{"formula": "orthorhombic Y3Si4", "sg": "Cmcm, no. 63", "case": "Si-site Ga (next to 3 Si and 6 Y), 12.5% Ga", "xc": "DFT-PBEsol", "lattice parameter along the a axis [Å]": 3.952, "length of lattice vector b [Å]": 10.46, "c [Å]": 13.52, "average distance from the impurity site to the 9 nearest atoms [Å]": 2.840, "volume change per atom [%]": 0.742}
{"formula": "trigonal Al3NiCoRh", "sg": "P3m1, no. 156", "case": "Al-site In (next to 6 Al, 3 Co, 2 Ni and 3 Rh), 5.56% In", "xc": "DFT-PBEsol", "lattice parameter along the a axis [Å]": 4.114, "c [Å]": 5.052, "average distance from the impurity site to the 14 nearest atoms [Å]": 2.741, "volume change per atom [%]": 1.590}
{"formula": "B2 GaCo", "sg": "Pm-3m, no. 221", "case": "Ga-site Mg, 1 in 16", "xc": "DFT-PBEsol", "lattice parameter along the a axis [Å]": 2.859, "average distance from the impurity site to the 8 nearest atoms [Å]": 2.535, "volume change per atom [%]": 0.516}
{"formula": "orthorhombic ordered PbS0.75Se0.25", "sg": "Cmmm, no. 65", "xc": "DFT-r2SCAN", "lattice parameter along the a axis [Å]": 8.522, "length of lattice vector b [Å]": 24.11, "c [Å]": 4.261}
{"formula": "AlB2-type yttrium diboride", "sg": "P6/mmm, no. 191", "experiment": "a = 3.298 Å (AlB2 type), density 5.05 g/cm³ (AlB2 type, calculated from lattice parameters)", "xc": "DFT-PBEsol", "lattice parameter along the a axis [Å]": 3.274, "c [Å]": 3.821, "crystal density [g/cm³]": 5.174, "mean NN distance [Å]": 2.156, "average distance between Y and its 12 nearest neighbours [Å]": 2.688}
{"formula": "monoclinic aluminum niobate", "case": "Al-site Hf, 1 in 6", "xc": "DFT-r2SCAN", "lattice parameter along the a axis [Å]": 12.25, "length of lattice vector b [Å]": 3.802, "c [Å]": 6.576, "average distance from the impurity site to the 6 nearest atoms [Å]": 2.063, "volume change per atom [%]": 3.450}
{"formula": "monoclinic niobium oxytriiodide", "sg": "C2, no. 5", "experiment": "a = 14.624, b = 3.991, c = 12.602 Å (X-ray diffraction, on the paper's own axes)", "xc": "r2SCAN+rVV10", "lattice parameter along the a axis [Å]": 14.59, "length of lattice vector b [Å]": 3.929, "c [Å]": 12.61, "angle between the a and c axes of the conventional cell [deg]": 120.0}
{"formula": "trigonal IrCuK2H6", "sg": "P-3m1, no. 164", "xc": "DFT-HSE06", "lattice parameter along the a axis [Å]": 5.732, "c [Å]": 4.993, "crystal density [g/cm³]": 3.974, "mean NN distance [Å]": 1.955, "closest atom–atom distance [Å]": 1.681}
{"formula": "chalcopyrite-ordered In0.5Ga0.5As", "case": "Ga-site Ge, 10% Ge", "xc": "DFT-r2SCAN", "lattice parameter along the a axis [Å]": 5.920, "c [Å]": 11.73, "volume change per atom [%]": 0.936}
{"formula": "BaPd4Bi2", "sg": "P42/mnm", "case": "Sn substituting for Bi, 1 in 8", "xc": "DFT-r2SCAN", "lattice parameter along the a axis [Å]": 8.618, "c [Å]": 4.189, "average distance from the impurity site to the 6 nearest atoms [Å]": 2.711, "volume change per atom [%]": -0.832}
{"formula": "orthorhombic NbVO4", "sg": "Cmm2, no. 35", "xc": "DFT-PBEsol", "lattice parameter along the a axis [Å]": 6.568, "length of lattice vector b [Å]": 6.659, "c [Å]": 2.953, "crystal density [g/cm³]": 5.344, "mean NN distance [Å]": 1.950, "closest atom–atom distance [Å]": 1.932}
{"formula": "triclinic HgCd2Mg2S5", "sg": "P1, no. 1", "case": "Mg-site Cu (site 2 of 2), 1 in 6", "xc": "DFT-r2SCAN", "lattice parameter along the a axis [Å]": 4.109, "length of lattice vector b [Å]": 5.672, "c [Å]": 10.87, "average distance from the impurity site to the 4 nearest atoms [Å]": 2.311, "volume change per atom [%]": -1.610}
{"formula": "cubic calcium pyroantimonate", "sg": "Fd-3m, no. 227", "case": "Sb-site Bi, 1 in 8", "xc": "DFT-r2SCAN", "lattice parameter along the a axis [Å]": 10.39, "average distance from the impurity site to the 6 nearest atoms [Å]": 2.081, "volume change per atom [%]": 1.495}
{"formula": "monoclinic Al3In3N5P", "sg": "Cm, no. 8", "xc": "DFT-PBEsol", "lattice parameter along the a axis [Å]": 12.80, "length of lattice vector b [Å]": 3.407, "c [Å]": 8.206}
{"formula": "rock-salt titanium carbide", "case": "Ti-site Cr, 1 in 16", "xc": "DFT-r2SCAN", "lattice parameter along the a axis [Å]": 4.309, "average distance from the impurity site to the 6 nearest atoms [Å]": 2.114, "volume change per atom [%]": -1.285}
{"formula": "monoclinic Cu3AgNi", "sg": "Cm, no. 8", "xc": "DFT-r2SCAN", "lattice parameter along the a axis [Å]": 4.545, "length of lattice vector b [Å]": 2.625, "c [Å]": 10.59, "crystal density [g/cm³]": 9.482, "mean NN distance [Å]": 2.516, "average distance between Ag and its 12 nearest neighbours [Å]": 2.675}
{"formula": "Ga4NP3", "sg": "Pmm2", "xc": "DFT-r2SCAN", "lattice parameter along the a axis [Å]": 3.692, "length of lattice vector b [Å]": 7.431, "c [Å]": 5.167}
{"formula": "CaCu2Zn3", "sg": "P6/mmm", "case": "Ta substituting for Ca, 1 in 6", "xc": "DFT-r2SCAN", "lattice parameter along the a axis [Å]": 5.123, "c [Å]": 4.120, "average distance from the impurity site to the 18 nearest atoms [Å]": 3.089, "volume change per atom [%]": -2.721}
{"formula": "tetragonal NiPtFe2N", "sg": "P4/mmm, no. 123", "case": "Fe-site Ru, 1 in 12", "xc": "DFT-r2SCAN", "lattice parameter along the a axis [Å]": 3.872, "c [Å]": 3.796, "average distance from the impurity site to the 2 nearest atoms [Å]": 1.990, "volume change per atom [%]": 1.109}
{"formula": "tetragonal Ni8Ru", "sg": "I4/mmm, no. 139", "xc": "DFT-r2SCAN", "lattice parameter along the a axis [Å]": 7.475, "c [Å]": 3.540, "crystal density [g/cm³]": 9.581, "mean NN distance [Å]": 2.471, "average distance between Ni and its 12 nearest neighbours [Å]": 2.494}
{"formula": "trigonal TlBaO6I", "sg": "P312, no. 149", "case": "O-site N, 1 in 18", "xc": "DFT-HSE06", "lattice parameter along the a axis [Å]": 5.559, "c [Å]": 5.639, "average distance from the dopant atom to the nearest neighboring atom [Å]": 2.016, "volume change per atom [%]": 0.928}
{"formula": "trigonal V15SiAl8C8", "sg": "P3m1, no. 156", "xc": "DFT-r2SCAN", "lattice parameter along the a axis [Å]": 5.762, "c [Å]": 13.14}
{"formula": "rhombohedral AlCu3Ag4", "sg": "R3m, no. 160", "case": "Ag-site In (site 1 of 4), 1 in 16", "xc": "DFT-r2SCAN", "lattice parameter along the a axis [Å]": 2.811, "c [Å]": 52.98, "average distance from the impurity site to the 12 nearest atoms [Å]": 2.845, "volume change per atom [%]": 0.899}
{"formula": "trigonal Al3NiY3Ge2", "sg": "P31m, no. 157", "case": "Ge-site Si, 1 in 6", "xc": "DFT-r2SCAN", "lattice parameter along the a axis [Å]": 6.921, "c [Å]": 4.164, "average distance from the impurity site to the 9 nearest atoms [Å]": 2.874, "volume change per atom [%]": -0.397}